DFT results

Task: estimate the r2SCAN+rVV10 result for rhombohedral Hf2SnTe2 (hafnium tin telluride) (space group R-3m).
Answer: crystal density 8.70 g/cm³, decomposition energy (negative if stable) 95 meV atom⁻¹, atomization energy per atom 5.04 eV/atom and density of states at the Fermi energy 0.25 per eV per atom

Task: estimate the optB86b-vdW result for LuTiO3Br (space group C2/m).
Answer: ΔEf -3.1 eV/atom

Task: estimate the vdW-DF-cx result for rhombohedral LiSn2Sb2 (lithium tin antimonide) (space group R-3m).
Answer: ΔEf -0.2 eV/atom

Q: What does r2SCAN+U give for orthorhombic NiMnI4 (nickel manganese iodide) (space group Imma)?
A: The crystal density is 5.19 g/cm³ and the decomposition energy (negative if stable) is 16 meV atom⁻¹.

Q: What does r2SCAN with spin-orbit coupling give for trigonal Cd2TlAsTe (space group P3m1)?
A: The valley splitting at the valence band maximum (r2SCAN) is 0.000 meV.

Task: estimate the anisotropic Eliashberg theory in PBEsol result for cubic Sc3TlN (scandium thallium nitride) (space group Pm-3m).
Answer: anisotropic Eliashberg Tc 0.0 K

Task: estimate the an independent-particle absorption spectrum (r2SCAN, shifted to HSE06's gap) result for orthorhombic Mg2VN3 (magnesium vanadium nitride) (space group Cmc21).
Answer: IPA optical dielectric constant 5.70, V-number 13.5, difference in optical absorption threshold between polarizations 0.29 eV and calculated optical absorption edge minus bandgap 0.38 eV

Task: estimate the r2SCAN result for tetragonal RbAlF4 (rubidium aluminum fluoride) (space group P4/mmm).
Answer: mean atomic volume 14 A^3/atom
In the lab, RbAlF4 (P4/mmm) shows a volume of 14.07 Å³/atom (diffraction).

Q: What does r2SCAN give for LuAsO4 (space group Cmcm)?
A: The crystal density is 6.15 g/cm³ and the decomposition energy (negative if stable) is 99 meV atom⁻¹.

Task: estimate the r2SCAN result for RaAcPt2 (space group I41/amd).
Answer: ΔEf -0.9 eV/atom

Task: estimate the HSE06 result for Dion–Jacobson perovskite RbSr2Nb3O10.
Answer: calculated band-gap energy 3.0 eV

Task: estimate the r2SCAN result for cubic ZrIrH6 (zirconium iridium hydride) (space group F-43m) (remark: the magnetic order is undecided).
Answer: energy of the lowest non-ferromagnetic order relative to the ferromagnetic state 0.0 meV per magnetic atom

Q: What does r2SCAN give for tetragonal Ca-Mg-Pd-Cd compound Ca3MgPd2Cd4 (space group P4/mbm)?
A: The ΔEf is -0.5 eV/atom.

Task: estimate the HSE06 result for hexagonal SrIF (space group P63/mmc).
Answer: calculated minimum direct band gap 4.77 eV

Q: What does PBEsol give for hexagonal CaB3C3 (space group P-62m)?
A: The ΔEf is -0.1 eV/atom.

Task: estimate the HSE06 result for triclinic Cd2B5O9At·H2O (space group P1).
Answer: calculated minimum direct band gap 3.53 eV

Task: estimate the r2SCAN, of the electrons alone, at long wavelengths result for hexagonal KBeBO3 (space group P63/m).
Answer: optical birefringence 0.097 and real part of the refractive index 1.562

Q: What does r2SCAN give for ramsdellite TiO2 (space group Pnma)?
A: The crystal density is 3.90 g/cm³, the decomposition energy (negative if stable) is 57 meV atom⁻¹ and the atomization energy per atom is 6.72 eV/atom.
In experiments on TiO2 (Pnma), the density is 3.87 g/cm³ (TiO2-R (ramsdellite)). In experiments on TiO2 (rutile, P42/mnm), the cohesive energy is 6.6 eV per atom.

Q: What does r2SCAN+rVV10 with independent particles and HSE06's gap, where absorption reaches 1 per μm give for triclinic PdSBrCl (space group P-1) (remark: by direct transitions alone, 0.16 eV above the indirect gap)?
A: The optical absorption edge taken at α = 1 μm⁻¹ is 2.49 eV.

Q: What does r2SCAN give for trigonal Pt2AuH (platinum gold hydride) (space group P3m1)?
A: The total magnetic moment per atom is 0.0 μB per atom.

Q: What does vdW-DF3-opt2 give for cubic TiIrP (titanium iridium phosphide) (space group F-43m)?
A: The crystal density is 9.37 g/cm³ and the decomposition energy (negative if stable) is 138 meV atom⁻¹.

Q: What does DD-r2SCANH with spin-orbit coupling give for tetragonal TlF (thallium fluoride) (space group P4/nmm)?
A: The calculated band-gap energy is 4.3 eV.

Task: estimate the isotropic Eliashberg theory in PBEsol result for orthorhombic Pt-Ga compound PtGa (space group Pnma).
Answer: superconducting Tc within the isotropic approximation to Eliashberg theory 0.2 K
In experiments on PtGa (B20, P213), the superconducting temperature is 1.74 K.

Task: estimate the r2SCAN+rVV10 result for trigonal Mg2SbI (space group P-3m1) (remark: or more).
Answer: largest principal effective mass of holes 50 m₀

Q: What does r2SCAN give for orthorhombic RbCdScTe3 (rubidium cadmium scandium telluride) (space group Cmcm)?
A: The mean atomic volume is 34 A^3/atom.

Task: estimate the HSE06, on the structure from r2SCAN result for NaOCN (space group R3m).
Answer: high-frequency dielectric constant (HSE06) 2.12

Q: What does r2SCAN give for Bi2Al4O9 (space group Pbam)?
A: The calculated band-gap energy is 3.3 eV.

Q: What does r2SCAN, from the optical spectrum give for LiSr2Mg7P2 (space group P4/nmm)?
A: The plasma frequency ωp of the free electrons is 4.00 eV.

Task: estimate the r2SCAN result for M-type LuTaO4.
Answer: optical permittivity ε_opt 4.41, lowest zone-centre optical mode frequency 103 cm⁻¹, highest Γ-point phonon frequency including LO–TO splitting 832 cm⁻¹ and average polar-mode frequency ⟨ω⟩ 199 cm⁻¹
When LuTaO4 (M'-type fergusonite, P2/a, P2/c) is measured, the electronic permittivity is 4.18 (ceramic, 300 K, infrared reflectivity fit).

Task: estimate the r2SCAN result for HfMo8Ga (space group P4/m) (no spin).
Answer: mean atomic volume 16 A^3/atom

Q: What does r2SCAN with independent particles and HSE06's gap, at 589 nm give for scheelite-type KReO4 (gap: HSE06, wavelength: 589, thickness: 500)?
A: The refractive index at 589 nm (for photon energies below the direct gap) is 1.87 and the refractive-index anisotropy Δn at 589 nm (when below the direct energy gap) is 0.004.

Task: estimate the r2SCAN result for tetragonal Hg8Nb8O25Se3 (space group P-4).
Answer: mean atomic volume 14 A^3/atom